Computed values

At the HSE06 level, Sc3AlN4 in Cmmm shows a computed band gap of 1.30 eV.

According to vdW-DF-cx, KNaCr2Se4 in C2/m (AFM, alternating (100) planes) has a computed band gap of 1.05 eV.

At the PBE+D3(BJ) level, NbMoSe2S2 in P3m1 shows a computed band gap of 0.00 eV.

According to r²SCAN, ZrIr4Zn in F-43m (at a pressure of 6 GPa) has a computed band gap of 0.00 eV.

According to HSE06@PBE, SnSiO4 in I-4 has a computed band gap of 5.06 eV.

According to r²SCAN, InGaO3 in R3c has a computed band gap of 2.39 eV. In the lab, InGaO3 (β-Ga2O3 type, C2/m) shows a band gap of 3.3 eV (approximate).

At the GFN1-xTB (tight binding) level, alpha-Si3N4 (biaxial ε∥ = -0.5%, (0001) plane) shows a computed band gap of 4.87 eV. Experimentally, unstrained Si3N4 (P31c) has an optical gap of 5.6 eV (powder, diffuse reflectance edge).

At the PBE level, TiNb5CN5 in P3m1 (at 8 GPa) shows a computed band gap of 0.00 eV.

According to WC, MgZn5O6 in R3 has a computed band gap of 1.11 eV.

At the PBE0@PBE level, Sn2GeSi3N8 in Pm shows a computed band gap of 3.84 eV.

At the PBE0@PBE level, h-BN in P63/mmc (+1.2% biaxial strain in the (0001) plane) shows a computed band gap of 5.42 eV. When unstrained BN (hexagonal, P63/mmc) is measured, the band gap is 6.4 eV (approximate).

At the PBE level, Ge7C in P-43m (at the lattice parameters of Si7C) shows a computed band gap of 0.00 eV.

According to PBE, PbPt3S4 in Pmmm has a computed band gap of 0.00 eV.

At the HSE06 level, Ca2AsF in R-3m (at a pressure of 10 GPa) shows a computed band gap of 3.12 eV.

At the r2SCAN+D3(BJ) level, TaTiV2O8 in Cm (biaxial ε∥ = -1%, (001) plane) shows a computed band gap of 0.00 eV.

At the revTPSS level, Ba2ZrTiO6 in P4mm (at the lattice parameters of Pb2ZrTiO6) shows a computed band gap of 2.10 eV. Experiment gives unstrained Ba2ZrTiO6 (alloy, Pm-3m) a band gap of 3.3 eV (diffuse reflectance).

At the HSE06@PBE level, Cd2HgF6 in Immm shows a computed band gap of 4.08 eV.

At the PBE0@PBE level, a two-dimensional structure of WMoS4 shows a computed band gap of 3.09 eV.

At the r²SCAN level, La2YLuO6 in Pm shows a computed band gap of 4.43 eV.

At the LAK level, LaYAl2O6 in R32 (biaxial ε∥ = +1.2%, (0001) plane) shows a computed band gap of 5.29 eV.

At the PBEsol level, Pb2TiZrO6 in P4/mmm shows a computed band gap of 2.21 eV.

According to r2SCAN+D3(BJ), α-quartz SiO2 (uniaxial strain ε = -1.5% along [1-100]) has a computed band gap of 6.58 eV. Experiment gives unstrained SiO2 (hexagonal, P3121) a band gap of 8.9 eV (direct).

According to r²SCAN, NaAsSeTe in R3m has a computed band gap of 1.14 eV.

According to HSE06@PBE, BaSrHf2O6 in P4/mmm (biaxial ε∥ = +1%, (001) plane) has a computed band gap of 5.29 eV.